First-principles data

| Crystal | Symmetry | System | Method | Result | expt. |
|---|---|---|---|---|---|
| Ga2AlN3 | Cm | +0.75% biaxial strain in the (001) plane | DFT-PBEsol | lattice parameter a 11.71 Å; b 3.182 Å; length of lattice vector c 7.455 Å; density ρ 5.167 g/cm³; mean distance to the closest neighbouring atom 1.921 Å; shortest Ga nearest-neighbour distance 1.935 Å | - |
| MgCo6Ge6 | P6/mmm | ε_biax = +1% in the (10-10) plane | DFT-PBE | V/N 13.4 Å3/atom | unstrained MgCo6Ge6 (P6/mmm): volume = 13.27 Å³/atom (diffraction) |
| matlockite-type SrFBr | - | [110] axis strained uniaxially by -3% | DFT-r2SCAN | V/N 22.2 Å3/atom | - |
| Li4TiCO6 | C2 | - | r2SCAN+rVV10 | formation energy per atom -2.37 eV/atom | - |